Simulation summary

NaCrP$_2$S$_7$ (No. 5), (001) biaxial strain, ε = +1.2%; PBE; magnetic moment 0.27 μ_B/atom
Ti$_3$CrCN$_3$ (No. 8), -1% uniaxial strain parallel to [001]; r²SCAN; magnetic moment 0.21 μ_B/atom
RuCoAl2 (P4/mmm), on the lattice of RuRhAl2; WC; magnetic moment 0.00 μ_B/atom
CoV$_2$O$_6$ (No. 12); PBEsol; magnetic moment 0.33 μ_B/atom; vs measured: saturation moment per atom = 0.5 μB (powder, in a saturating field, 2 K, SQUID-VSM)
RuRhCo$_2$ (No. 156), (0001) biaxial strain, ε = -1.5%; rSCAN; magnetic moment 0.88 μ_B/atom
Co$_3$PdB$_2$ (No. 42), ferromagnetic configuration; PBE; magnetic moment 0.49 μ_B/atom
Mn$_2$Fe$_3$Ni$_7$ (No. 69); LDA; magnetic moment 1.38 μ_B/atom
TiMg (No. 123); r2SCAN+rVV10; magnetic moment 0.59 μ_B/atom
CoF$_2$ (No. 136); r2SCAN+rVV10; magnetic moment 0.00 μ_B/atom
ScMnNi$_2$P$_2$ (No. 31), (001) biaxial strain, ε$_∥$ = +3%, ε$_⊥$ = 0; PBEsol; magnetic moment 0.62 μ_B/atom
ZrVO$_4$ (No. 26), at the lattice parameters of TiVO$_4$; r²SCAN; magnetic moment 0.17 μ_B/atom
B2 TiCo, -2.25% uniaxial deformation along [111], cell otherwise fixed; AM05; magnetic moment 0.15 μ_B/atom
VCr$_2$N$_3$ (No. 155), at the lattice parameters of VW$_2$N$_3$; PBE; magnetic moment 0.26 μ_B/atom
Zr2Fe3Ge (P63/mmc); AM05; magnetic moment 0.68 μ_B/atom
PbAl$_2$TiO$_6$ (No. 164); PBE+D3(BJ); magnetic moment 0.03 μ_B/atom
MnFeCoIn (F-43m); PBEsol; magnetic moment 1.35 μ_B/atom
MnNi$_4$Co$_5$ (No. 156), +3% uniaxial strain parallel to [1$\bar{1}$00]; PBEsol; magnetic moment 0.93 μ_B/atom
Ca$_2$FeO$_3$Cl, 2D form, isotropic in-plane strain of -1%; PBE; magnetic moment 0.59 μ_B/atom
Mo9PtCoCu (P4mm); PW91; magnetic moment 0.04 μ_B/atom
fcc Ni, -0.8% uniaxial strain parallel to [001]; LDA; magnetic moment 0.61 μ_B/atom; vs measured: unstrained Ni (fcc, Fm-3m): saturation moment per atom = 0.61 μB
BaPbRu2O6 (Imm2); PW91; magnetic moment 0.35 μ_B/atom
VSn3S7Se (P3m1), -1% biaxial strain in the (0001) plane; rev-vdW-DF2; magnetic moment 0.09 μ_B/atom
VNbO$_4$ (No. 47), (001) biaxial strain, ε = +0.5%; PBE; magnetic moment 0.28 μ_B/atom
CrWHfN3 (P3m1); r²SCAN (remark: not the ground state); magnetic moment 0.00 μ_B/atom